Computed values

PBEsol run on Sn₃Si₃CGe₅ [No. 156], P_{Ge} (site 3 of 5), 1 in 15 finished: length of lattice vector a = 3.985 Å, lattice constant c = 19.71 Å, mean distance between the dopant and its 4 nearest neighbours = 2.431 Å, ΔV_atom/V_atom = -0.420 %
PBE run on SiGe [Amm2], Al substituting for Si (next to 4 Ge), under -1.2% of biaxial strain in the (100) plane ({110} on the underlying cubic axes), 25% Al finished: length of lattice vector a = 4.063 Å, lattice constant b = 7.839 Å, lattice constant c = 11.08 Å, mean distance between the dopant and its 4 nearest neighbours = 2.450 Å, ΔV_atom/V_atom = 1.657 %
r2SCAN run on Rb5CuSe3 [P31m], Sb substituting for Se, 1 in 9 finished: length of lattice vector a = 9.085 Å, lattice constant c = 5.184 Å, average nearest-neighbor distance at the doped site = 2.502 Å, ΔV_atom/V_atom = 2.703 %
PBE+D3(BJ) run on ZrTiN₂I₂ [No. 25], Se_{I} (3-fold site), 1 in 8 finished: length of lattice vector a = 3.559 Å, lattice constant b = 4.022 Å, lattice constant c = 9.145 Å, mean distance between the dopant and its 3 nearest neighbours = 2.722 Å, ΔV_atom/V_atom = -1.314 %
PBE+D3(BJ) run on Pt₃Se₄Te₂ [No. 156], I_{Se} (site 1 of 4), 1 in 16 finished: length of lattice vector a = 3.887 Å, lattice constant c = 14.76 Å, mean distance between the dopant and its 3 nearest neighbours = 2.716 Å, ΔV_atom/V_atom = 1.883 %
PBE run on BaIn₄Si₃ [No. 123], As_{Si} (8-fold site), 8.33% As finished: length of lattice vector a = 4.788 Å, lattice constant c = 9.286 Å, mean distance between the dopant and its 8 nearest neighbours = 2.998 Å, ΔV_atom/V_atom = 1.007 %
PBE run on Al2GaAs3 [P1] finished: length of lattice vector a = 4.048 Å, lattice constant b = 7.785 Å, lattice constant c = 9.655 Å, ρ_calc = 4.094 g/cm3, ⟨d_NN⟩ = 2.478 Å, average nearest-neighbor distance around Al (CN = 4) = 2.480 Å
PBE run on Ti₃Pt₃GeSi₂ [No. 143], Hf_{Ti}, 1 in 9 finished: length of lattice vector a = 6.519 Å, lattice constant c = 3.789 Å, mean distance between the dopant and its 15 nearest neighbours = 3.018 Å, ΔV_atom/V_atom = 0.991 %
PBE+D3(BJ) run on W₃MoS₈ [No. 8] finished: length of lattice vector a = 10.93 Å, lattice constant b = 6.313 Å, lattice constant c = 6.292 Å, ρ_calc = 7.222 g/cm3, ⟨d_NN⟩ = 2.404 Å, β angle of the conventional unit cell = 106.8 degrees
PBEsol run on GeSi3O8 [C2/m], N substituting for O (site 1 of 3), 12.5% N finished: length of lattice vector a = 8.543 Å, lattice constant b = 5.506 Å, lattice constant c = 4.278 Å, mean distance between the dopant and its 3 nearest neighbours = 1.831 Å, ΔV_atom/V_atom = 1.762 %
PBE run on NaLiGaH₂, film with its surfaces parallel to the (110) planes, about 8 Å thick (on the ordered crystal's own axes) finished: length of lattice vector a = 4.260 Å, lattice constant b = 14.35 Å, vertical distance between the top and bottom atoms = 7.094 Å
PBE+D3(BJ) run on yttrium chloride [No. 12] finished: length of lattice vector a = 6.824 Å, lattice constant b = 11.77 Å, lattice constant c = 6.306 Å, ρ_calc = 2.746 g/cm3, ⟨d_NN⟩ = 2.636 Å, β angle of the conventional unit cell = 111.1 degrees; vs measured: a = 6.92, b = 11.94, c = 6.44 Å (diffraction, on the paper's own axes), density = 2.67 g/cm³
PBEsol run on Co₄Pd₃ [No. 12] finished: length of lattice vector a = 11.01 Å, lattice constant b = 2.627 Å, lattice constant c = 6.366 Å, ρ_calc = 10.60 g/cm3, ⟨d_NN⟩ = 2.461 Å, β angle of the conventional unit cell = 109.2 degrees
PBEsol run on ScInO3 [R-3] finished: length of lattice vector a = 5.404 Å, lattice constant c = 14.33 Å, ρ_calc = 5.712 g/cm3, ⟨d_NN⟩ = 2.070 Å, minimum atomic pair distance r_min = 2.058 Å
r2SCAN run on ScTiN₂ [No. 123] finished: length of lattice vector a = 3.090 Å, lattice constant c = 4.359 Å
PBEsol run on SnSi5 [P3m1], In substituting for Sn, 1 in 4 finished: length of lattice vector a = 3.944 Å, lattice constant c = 9.841 Å, mean distance between the dopant and its 4 nearest neighbours = 2.528 Å, ΔV_atom/V_atom = -0.393 %
PBEsol run on ScGa₂AlN₄ [No. 111], Y_{Al}, 1 in 4 finished: length of lattice vector a = 4.638 Å, lattice constant c = 4.554 Å, mean distance between the dopant and its 4 nearest neighbours = 2.207 Å, ΔV_atom/V_atom = 3.437 %
PBEsol run on FeCoNi [No. 156] finished: length of lattice vector a = 2.457 Å, lattice constant c = 6.097 Å, ρ_calc = 9.036 g/cm3, ⟨d_NN⟩ = 2.457 Å, minimum atomic pair distance r_min = 2.457 Å
PBEsol run on InGa₅Sc₂N₈ [No. 111], Zn_{Sc} (site 1 of 2), 1 in 4 finished: length of lattice vector a = 4.586 Å, lattice constant c = 9.417 Å, mean distance between the dopant and its 4 nearest neighbours = 2.021 Å, ΔV_atom/V_atom = -1.183 %
PBE run on CuCrGe₂O₆ [No. 146], Co_{Cr}, 1 in 4 finished: length of lattice vector a = 5.025 Å, lattice constant c = 13.97 Å, mean distance between the dopant and its 6 nearest neighbours = 2.117 Å, ΔV_atom/V_atom = 0.133 %
PBE run on WTi₃C₄ [No. 166] finished: length of lattice vector a = 3.065 Å, lattice constant c = 30.18 Å
PBE run on Zr₅CuPb₃ [No. 193], Au_{Cu}, 1 in 4 finished: length of lattice vector a = 8.807 Å, lattice constant c = 5.974 Å, mean distance between the dopant and its 8 nearest neighbours = 2.854 Å, ΔV_atom/V_atom = 0.817 %
PBEsol run on Al₂SbAs [No. 115], P_{As}, 1 in 8 finished: length of lattice vector a = 4.173 Å, lattice constant c = 5.910 Å, mean distance between the dopant and its 4 nearest neighbours = 2.424 Å, ΔV_atom/V_atom = -0.708 %
PBE+D3(BJ) run on t-tellurium finished: length of lattice vector a = 4.311 Å, lattice constant c = 5.975 Å; vs measured: a = 4.45, c = 5.88 Å (A8)
r2SCAN run on TiCrB₄ [No. 191], Mg_{Ti}, 1 in 4 finished: length of lattice vector a = 3.016 Å, lattice constant c = 6.297 Å, mean distance between the dopant and its 12 nearest neighbours = 2.396 Å, ΔV_atom/V_atom = 0.830 %
r2SCAN run on B1 hafnium nitride, Sn_{Hf}, 1 in 27 finished: length of lattice vector a = 4.535 Å, mean distance between the dopant and its 6 nearest neighbours = 2.249 Å, ΔV_atom/V_atom = 0.656 %
PBEsol run on In2Ga2Se3S [Fmm2] finished: length of lattice vector a = 6.223 Å, lattice constant b = 11.05 Å, lattice constant c = 11.16 Å, ρ_calc = 5.522 g/cm3, ⟨d_NN⟩ = 2.554 Å, average nearest-neighbor distance around S (CN = 2) = 2.299 Å
r2SCAN run on LaSi₂NbO₈ [No. 119], In_{Si} (site 2 of 2), 1 in 8 finished: length of lattice vector a = 6.881 Å, lattice constant c = 6.166 Å, mean distance between the dopant and its 4 nearest neighbours = 2.026 Å, ΔV_atom/V_atom = 2.589 %
r2SCAN run on NbWMo [No. 156] finished: length of lattice vector a = 4.522 Å, lattice constant c = 2.776 Å
r2SCAN run on PtHg₄ [No. 229], Mg_{Hg}, 25% Mg finished: length of lattice vector a = 6.239 Å, mean distance between the dopant and its 2 nearest neighbours = 2.624 Å, ΔV_atom/V_atom = -3.249 %
PBE run on SnSi₅C₆ [No. 156], Ga_{Si} (site 4 of 5), 1 in 15 finished: length of lattice vector a = 3.181 Å, lattice constant c = 15.78 Å, ΔV_atom/V_atom = 0.989 %
PBE+D3(BJ) run on Zr2Se3S3 [Pm] finished: length of lattice vector a = 5.261 Å, lattice constant b = 3.677 Å, lattice constant c = 9.069 Å, ρ_calc = 4.917 g/cm3, ⟨d_NN⟩ = 2.417 Å, β angle of the conventional unit cell = 97.03 degrees